Computed values

## HgCd$_{4}$S$_{3}$Se$_{2}$ (space group No. 8), same cell size and shape as HgZn$_{4}$S$_{3}$Se$_{2}$
LDA results
calculated band gap: 0.4 eV

## YAlO$_{3}$ (yttrium orthoaluminate) (space group No. 160)
SCAN results
calculated band gap: 4.5 eV

## CaBe2As2 (space group P-3m1)
LDA results
calculated band gap: 0.5 eV

## Fe$_{2}$CoPd (space group No. 123), strained +4.5% in shear between [100] and [001]
WC results
calculated band gap: 0.0 eV

## Ga$_{3}$AlN$_{4}$ (space group No. 6), ordering with Pm symmetry, 38% of pairs unlike
HSE06@PBE results
calculated band gap: 3.7 eV
experiment: Ga3AlN4 (alloy, P63mc): band gap = 3.95 eV (film, 106 nm, 300 K, spectroscopic ellipsometry)

## wurtzite aluminum phosphide (space group No. 186)
HSE results
calculated band gap: 2.9 eV
experiment: AlP (zincblende, F-43m): band gap = 2.45 eV (298 K, indirect)

## InSbSeTe$_{2}$, isolated sheet
LDA results
calculated band gap: 0.5 eV

## Sc$_{2}$Sb$_{4}$Te$_{9}$, isolated sheet
HSEsol results
calculated band gap: 1.2 eV